Computed values

compound; space group; case; theory; remark; result; expt.
Mg2TaN3; C2/c; -; r2SCAN; -; volume 12.2 Å³/atom; -
Al2AsSb; I-42d; under biaxial strain of +1.2% in the (001) plane; PET-MAD-S 1.6 (machine-learned potential); -; "mean lattice thermal conductivity at 300 K 30.75 W/(m K); lattice thermal conductivity across the c axis at 300 K 31.80 W/(m K); lattice thermal conductivity along the c axis at 300 K 28.67 W/(m K); mean lattice thermal conductivity at 300 K with a single isotope of each element 31.31 W/(m K)"; -
Fe2Pt3Co; C2/m; -; PBEsol; without LO-TO splitting; highest zone-center phonon 245 cm-1; -
Sn2Ge3C; Cm; -; r2SCAN; -; lowest optical phonon at the zone centre (negative if imaginary) 63.86 cm⁻¹; -
CsB3S5; P1; -; r2SCAN+SOC; -; hole mass (harmonic mean over directions) 2.117 m_e; -
Mg2CdZnSe4; R3m; on the lattice of Mg2CdZnS4; r2SCAN; without LO-TO splitting; highest zone-center phonon 385 cm-1; -
Zr2TiCu; P4/mmm; +1% biaxial strain in the (100) plane; PBEsol; -; volume 18.3 Å³/atom; -
YLuZnIn; I4/mmm; -; HSE06; -; volume 24.0 Å³/atom; -
GaAs; P63/mmc; -; PET-OMAD-S (machine-learned potential); -; "elastic constant C44 9.74 GPa; Poisson's ratio (Hill average) 0.428; longitudinal speed of sound in a polycrystal 3.797 km/s; transverse speed of sound in a polycrystal 1.347 km/s; elastic Debye temperature 170.8 K"; "GaAs (F-43m): Poisson's ratio 0.24, longitudinal speed of sound 5.24 km/s, transverse speed of sound 3.35 km/s (300 K); GaAs (cubic, F-43m): Debye temperature 344 K"
Y2BC3; Imm2; -; r2SCAN; -; "density 6.063 g/cm³; mean distance to the nearest neighbour 1.996 Å; lattice constant a 2.965 Å; lattice constant b 8.130 Å; lattice constant c 5.106 Å; mean distance from B to its 3 nearest neighbours 1.719 Å"; -
Heusler ScPd2Sn; Fm-3m; -; PBEsol; -; volume 17.1 Å³/atom; volume 17.19 Å³/atom (diffraction)
RbCdCl3; P63/mmc; -; r2SCAN; -; "mean electronic relative permittivity 2.758; long-wavelength refractive index (mean over directions) 1.661; birefringence (extraordinary less ordinary index) 0.057"; RbCdCl3 (Pnma): refractive index 1.696 (powder, at 589 nm, middle principal value, grain immersion in white light)
MnCo2Pd; P4mm; -; r2SCAN+rVV10; -; magnetic moment 1.97 μB/atom; -
L10 MnPd; -; ε = -2.25% along [110], all other strain components zero; r2SCAN; -; "mean distance to the nearest neighbour 2.653 Å; shortest distance from Mn to its first shell of neighbours 2.653 Å; longest distance from Mn to its first shell of neighbours 3.153 Å"; -
TaMoW2; Fm-3m; -; LDA; -; density of states within about 0.2 eV of the Fermi level 0.410 states/eV per atom; -
RbNa2TaSe4; I-42m; -; PBEsol; -; "mean electronic relative permittivity 4.431; long-wavelength refractive index (mean over directions) 2.105; birefringence (extraordinary less ordinary index) 0.019"; -
Al2CN2O2; P63/mmc; -; HSE06; -; theoretical smallest direct gap 4.957 eV; -
Mg2SnHg3Se3Te3; Cm; -; PBEsol; -; electron effective mass 0.08 m_e; -
Nb2Rh2BiSb; P-4m2; -; PBEsol; -; theoretical band gap 0.00 eV; -
NaYSeTe; I212121; under biaxial strain of +1.6% in the (001) plane; PBEsol; without LO-TO splitting; highest zone-center phonon 224 cm-1; -
MgSe2; R-3m; under biaxial strain of +3.6% in the (0001) plane; HSE06; -; volume 26.2 Å³/atom; -
Ni2PdIn; P4/mmm; -; r2SCAN; -; volume 13.8 Å³/atom; -
AgInSTe; Cc; -; sX-LDA; -; theoretical smallest direct gap 0.995 eV; -
Ba2AlNbO6; Fm-3m; uniaxial strain ε = +2.4% along [111]; PBEsol; -; "energy relative to the unstrained cell 6.665 meV/atom; uniaxial stress, positive in tension 7.042 GPa"; -